Calculations on LaLiO2 (space group R-3m) with HSE06 yield a theoretical E_g (direct) of 4.858 eV.

With HSE06+BSE, we obtain for ilmenite-type ZnGeO3 a n_BSE(589 nm) of 2.014.

With LDA, we obtain for ZrZnSi (space group P-6m2) a formation enthalpy of -0.62 eV atom⁻¹.

Calculations on W3Ta (space group Ama2) with EAM (force field) yield an atomic volume of 17.1 Å³/atom.

With r2SCAN, we obtain for Be2Si2AsP3 (space group C2) an average distance d_avg from P to the 4 nearest atoms of 2.220 Å and an average distance d_avg from As to the 4 nearest atoms of 2.292 Å.

With OFR2, we obtain for FeCo4Mn (space group P6/mmm) ([0001] axis strained uniaxially by -2.4%) (remark: doubtful) a N(E) within ~0.2 eV of E_F of 0.947 states/eV per atom, a spin polarisation in the vicinity of the Fermi level of -37.82 % and a largest atomic spin magnetic moment of 3.092 Bohr magnetons.

Calculations on NbPt2 (space group Immm) with HSEsol yield a theoretical energy band gap of 0.00 eV.

Calculations on ZrTiGe (space group I4/mmm) with r2SCAN yield a N(E) within ~0.4 eV of E_F of 0.923 states/eV per atom and a maximum zone-centre vibrational frequency of the computational cell of 319.6 1/cm.

Calculations on Y3SbTe2 (space group P-3m1) with rMS-RPBEl yield an atomic volume of 29.6 Å³/atom.

With revM06, we obtain for InGa2As3 (space group Cmc21) a theoretical energy band gap of 2.22 eV.

With r2SCAN, we obtain for MgTlBiCl6 (space group P312) ((11-20)-plane biaxial strain: +2.4%, cell clamped out of plane) an elastic strain energy of 4.197 meV per atom and a direction-averaged in-plane stress σ_ip (positive for tension) of 0.848 GPa.

Calculations on InGa2AlAs4 (space group I-42m) with revM06 yield an atomic volume of 23.8 Å³/atom.

With LDA, we obtain for ScPdCuSn (space group F-43m) (remark: doubtful: it includes the strain energy of another functional's geometry) a formation enthalpy of -0.65 eV atom⁻¹.

With PET-OMat-S (machine-learned potential), we obtain for AuCuInGaTe3Se (space group P1) an aggregate shear-wave velocity V_S of 1.718 km/s and an elastic Debye temperature θ_D of 185.0 K.

With WC, we obtain for BaCdO2 (space group P3121) an atomic volume of 19.4 Å³/atom. In experiments on BaCdO2 (Pnma), the volume is 16.86 Å³/atom (diffraction).

Calculations on Ti3Ru4Al (space group Pmmm) with r2SCAN yield an electron-phonon mass enhancement parameter λ of 0.127 and a conduction-electron mean free path at 300 K of 24.21 nm.